Calculated properties

DFT (PBEsol) gives full-Heusler ScPd2Sn (+3% [001] uniaxial strain) a phonon-limited basal-plane resistivity at 300 K of 56.21 micro-ohm cm, a 300 K lattice-scattering resistivity along c of 49.88 micro-ohm cm, a λ of 0.772 and a conduction-electron mean free path at 300 K of 3.249 nm. As measured, unstrained ScPd2Sn (Fm-3m) has an electron–phonon coupling constant of 0.52 (polycrystal, by McMillan's formula, inverted McMillan formula from Tc and the Debye temperature). As measured, unstrained ScPd2Sn (Fm-3m) has a resistivity of 86.38 μΩ cm (polycrystal, 300 K, ac van der Pauw four-probe). DFT (PBEsol) gives Rb5H4Cl (Immm) (remark: doubtful) a harmonic average of the effective mass of holes over crystal directions of 1.470 m₀. DFT (r2SCAN) gives KAgGa2S4 (I-42m) a me* of 0.22 m₀. PET-MAD-S 1.6 (machine-learned potential) predicts that monoclinic KSbSe2 (C2/c) has a G_VRH of 8.24 GPa, an aggregate Young's modulus Y (VRH) of 20.92 GPa, a Voigt-Reuss-Hill Poisson ratio ν_VRH of 0.270, a longitudinal wave velocity of the polycrystalline aggregate of 2.572 km/s, a transverse sound velocity vt of the polycrystalline aggregate of 1.445 km/s and a Debye characteristic temperature from elastic data of 148.4 K. DFT (r2SCAN) gives orthorhombic La4Se3O4 (Amm2) (-2.4% (010) biaxial strain) an average in-plane stress (tensile positive) of -3.751 GPa. DFT (r2SCAN) predicts that rhombohedral InAl4N2As3 (R3m) has an elastic stiffness constant C33 of 206.2 GPa, an elastic stiffness constant C44 of 37.93 GPa, a Voigt-Reuss-Hill Poisson ratio ν_VRH of 0.344, a Vickers hardness (empirical model) of 4.936 GPa, a longitudinal wave velocity of the polycrystalline aggregate of 5.675 km/s and a transverse sound velocity vt of the polycrystalline aggregate of 2.770 km/s. DFT (r2SCAN) predicts that orthorhombic ScIrGa2 (Cmcm) (at 3 GPa) (remark: without LO-TO splitting) has an ω_max(Γ) of 242 cm-1. PET-OMAD-S (machine-learned potential) predicts that rock-salt tin monophosphide has a mean atomic volume of 20.9 A^3/atom.